DFT results

* monoclinic Ge7C (Pm): SevenNet-0 (machine-learned potential) (remark: doubtful: it relaxed to a cell whose proportions differ from the given one's by over 8%) formation energy 0.27 eV atom⁻¹
* orthorhombic Hf2FeSi (Amm2): r2SCAN (remark: doubtful: the cells may be in different spin or electronic states, so their differences needn't come from the stated change) formation energy -0.44 eV atom⁻¹
* cubic AgCd (Pm-3m), ε_biax = +0.75% in the (001) plane: PBEsol lowest q = 0 optical phonon frequency ν_opt (minus sign if imaginary) 134.7 1/cm
* rhombohedral GdYP2 (R-3m), ε_biax = +2.4% in the (0001) plane: PBEsol cell parameter a 4.075 Å, lattice parameter c 19.12 Å, ρ_calc 5.582 g/cm³, nearest-neighbor distance averaged over all atoms 2.839 Å, minimum first-shell coordination distance d_min of P 2.837 Å, maximum first-shell P–neighbour separation r_max 2.846 Å
* monoclinic Zr3PdSi3 (C2/m), ε_biax = +4.5% in the (001) plane: PBEsol average volume per atom 17.9 A^3/atom
* trigonal SrGaSiH (P3m1), ε_biax = +1.2% in the (10-10) plane: PBEsol (remark: without LO-TO splitting) highest phonon wavenumber at q = 0 (without LO–TO splitting) 1101 1/cm
* rhombohedral Ga8NAs4Sb3 (R3m): r2SCAN ρ_calc 5.441 g/cm³, nearest-neighbor distance averaged over all atoms 2.408 Å, cell parameter a 4.054 Å, lattice parameter c 79.55 Å, avg. 1NN shell distance (Ga site) 2.482 Å
* monoclinic SrSi4O9 (C2): HSE06 bulk modulus B 155 GPa
* orthorhombic Al2NbB4 (Immm): r2SCAN near-Fermi-level density of states (DOS, window half-width ≈ 0.2 eV) 0.215 states/eV per atom
* orthorhombic Ga6AlSb3As4 (Imm2): r2SCAN ρ_calc 5.202 g/cm³, nearest-neighbor distance averaged over all atoms 2.526 Å, cell parameter a 4.160 Å, lattice constant b 4.161 Å, lattice parameter c 40.96 Å, average distance from the Sb site to its 4 nearest neighbors 2.614 Å
* orthorhombic tantalum(V) nitride (Ta3N5) (Cmcm), uniaxial strain ε = +1.5% along [001]: r2SCAN hole eff. mass (directional harmonic avg.) 0.551 mₑ, energy relative to the unstrained structure 2.840 meV per atom, uniaxial stress (tension positive) 4.861 GPa
* tetragonal calcium carbide (CaC2) (P4_2/mnm): PBEsol average volume per atom 16.8 A^3/atom [experiment: CaC2 (P-1): volume = 16.32 Å³/atom (diffraction)]
* trigonal Zr3PtS6Se2 (P3m1), (0001)-plane biaxial strain: -4.5%, cell clamped out of plane: B3PW91 theoretical VBM–CBM gap 0.93 eV
* monoclinic CrTeBr (C2/m): rVV10 bulk modulus B 28 GPa
* tetragonal Ta4FeP (P4/mcc), (001)-plane biaxial strain: +2.4%, cell clamped out of plane: PBEsol+DMFT long-time d-shell moment in the paramagnet (maximum over sites) 0.276 Bohr magnetons, max. instantaneous d moment 1.760 Bohr magnetons, quasi-particle mass in units of the bare band mass 1.099
* ordered Hf0.8Zr0.2Se2, atomically thin sheet, ε_biax = +0.75% in plane: HSE06 theoretical direct gap Eg,dir 2.095 eV
* rhombohedral LaSc3O6 (R-3): PBEsol theoretical VBM–CBM gap 3.92 eV
* monoclinic NiAgCu2 (P2/m): r2SCAN formation energy 0.17 eV atom⁻¹
* CoPd2PtTe6 (R-3), at 2 GPa: r2SCAN+rVV10 (remark: doubtful) near-Fermi-level density of states (DOS, window half-width ≈ 0.2 eV) 0.448 states/eV per atom
* Ba3In2Bi4 (C2/m), +1.5% uniaxial strain along [001]: N12 theoretical VBM–CBM gap 0.00 eV
* orthorhombic MgGa2Te4 (Fmm2): PET-OMat-S (machine-learned potential) average volume per atom 33.1 A^3/atom
* orthorhombic Cr2PtB2 (Immm), in the Cr2NiB2 lattice: HSE06 near-Fermi-level density of states (DOS, window half-width ≈ 0.2 eV) 0.343 states/eV per atom
* orthorhombic Hf4CoNi3Si4 (Pmm2): PBEsol theoretical VBM–CBM gap 0.00 eV
* tetragonal Sr2Zn3Al5 (P-4m2), ε_biax = +1.5% in the (110) plane: r2SCAN relative change in the (110) interplanar spacing -1.040 %